tetragonal pentamolybdenum trisilicide (space group I4/mcm) was studied in PBE0, where its atomic volume equals 14.0 Å^3/atom. In the lab, it shows a volume of 14.17 Å³/atom (diffraction). barium zinc oxysulfide (space group Cmcm) was studied in revTPSS, where its atomic volume equals 19.4 Å^3/atom. In the lab, it shows a volume of 19.47 Å³/atom (240 K, diffraction).